Calculated properties

Within optB88-vdW, Hf$_{3}$Cr$_{2}$In$_{3}$ (Immm) (FM spin arrangement) is found to have a density of states within about 0.4 eV of the Fermi level of 0.889 states/eV per atom, a spin polarisation near the Fermi level of -17.96 % and a largest spin moment on one atom of 2.041 μB. Ti$_{2}$V$_{3}$Rh (R-3m) was studied in SevenNet-0 (machine-learned potential), where its formation energy equals -0.26 eV per atom. Within HSE, InWN$_{3}$ (Pmc2$_{1}$) ((001) in-plane biaxial strain of +2%) is found to have a calculated smallest direct gap of 2.056 eV and a median energy of the optical transitions of 4.690 eV. ZrMoSe$_{4}$ (Cm) was studied in PET-OMat-S (machine-learned potential) (remark: doubtful: it includes the strain energy of another functional's geometry), where its formation energy equals -0.84 eV per atom. Within GGA-PBEsol, Hf$_{2}$VS$_{2}$Se$_{4}$ (P-3m1) is found to have a density of states within about 0.2 eV of the Fermi level of 0.235 states/eV per atom, a spin polarisation near the Fermi level of 76.11 % and a largest spin moment on one atom of 1.503 μB. Within TASK, chalcopyrite-type ZnSiP$_{2}$ ((001)-plane biaxial strain: +1.6%, cell clamped out of plane) is found to have a hole mass (harmonic mean over directions) of 0.306 m_e. As measured, unstrained ZnSiP2 (I-42d) has a hole mass of 0.4 m_e. Ag$_{12}$CuIn$_{3}$ (P4/mmm) was studied in r²SCAN, where its lattice constant a equals 4.151 Å, its lattice constant c equals 16.49 Å, its density equals 9.951 g/cm³, its mean distance to the nearest neighbour equals 2.886 Å, its shortest distance from Cu to its first shell of neighbours equals 2.803 Å and its longest distance from Cu to its first shell of neighbours equals 2.935 Å. IrCo$_{6}$Ag$_{5}$ (Cmmm) was studied in GGA-PBEsol (remark: without LO-TO splitting), where its highest zone-center phonon equals 245 cm⁻¹. Within mTASK, CF4 (Cmc21) (at 1 GPa) is found to have an electron effective mass of 0.85 electron masses. Within WC, Fe$_{5}$CoZn$_{2}$ (Pbam) is found to have a density of states within about 0.4 eV of the Fermi level of 0.715 states/eV per atom, a spin polarisation near the Fermi level of -47.57 % and a largest spin moment on one atom of 2.575 μB. Fe$_{2}$PtAl$_{3}$ (P4/mmm) was studied in LAK, where its magnetic moment equals 0.62 μB per atom. anti-K2NiF4-type K$_{4}$OBr$_{2}$ (+3% strain along [110], no Poisson relaxation) was studied in GGA-PBEsol, where its electron effective mass equals 0.39 electron masses. Within GFN1-xTB (tight binding), W4NiGaS8 (F-43m) is found to have a longitudinal speed of sound in a polycrystal of 4.585 km/s, a transverse speed of sound in a polycrystal of 2.013 km/s and an elastic Debye temperature of 257.7 K. La2Nb2C3 (C2/m) was studied in GGA-PBEsol, where its formation energy equals -0.29 eV per atom. Within SevenNet-0 (machine-learned potential), Pb$_{2}$SnS$_{3}$ (Immm) (starting from the Immm structure) is found to have a bulk modulus of 50 GPa. Within HSE, TaNbCo4 (P-3m1) is found to have a density of states within about 0.4 eV of the Fermi level of 0.430 states/eV per atom, a spin polarisation near the Fermi level of 9.16 % and a largest spin moment on one atom of 2.204 μB. Within vdW-DF, MoPt$_{3}$ (P6$_{3}$/mmc) is found to have a formation energy of -0.22 eV per atom. Within r2SCAN+D3(BJ), Ta3ReS8 (P-6m2) (+1.5% biaxial strain in the (0001) plane) is found to have a calculated band gap of 0.00 eV. Within SevenNet-0 (machine-learned potential), ScTiRu6B (P4/nmm) is found to have a formation energy of -0.36 eV per atom. Within MS-B86bl, Mn$_{7}$Ru (I4/mmm) (remark: doubtful: it includes the strain energy of another functional's geometry) is found to have a formation energy of 0.03 eV per atom. Within GGA-PBEsol, CdGa$_{4}$Sb$_{4}$Se (R3m) ((0001) in-plane biaxial strain of +0.8%) is found to have an energy relative to the unstrained cell of 1.077 meV/atom and a mean in-plane stress, positive in tension of 0.860 GPa. Within GGA-PBEsol, AlBN$_{2}$ (P-4m2) ((110) in-plane biaxial strain of -3%) is found to have a calculated smallest direct gap of 2.693 eV. Within r²SCAN, BaSc$_{2}$Te$_{4}$O$_{12}$ (P-1) is found to have a volume of 16.9 Å³ per atom. CaMn$_{2}$Sb$_{2}$ (P-3m1) was studied in GGA-PBEsol (remark: not the ground state; doubtful), where its density of states within about 0.2 eV of the Fermi level equals 1.121 states/eV per atom, its spin polarisation near the Fermi level equals -41.27 %, its largest spin moment on one atom equals 2.990 μB, its magnetocrystalline anisotropy (positive for an easy axis) equals -0.176 meV/atom and its magnetocrystalline anisotropy per volume (positive for an easy axis) equals -1.227 MJ/m³. As measured, it has an ordered moment of 3.38 μB (for Mn, by neutron diffraction, on a powder, where another study found 2.8 μB).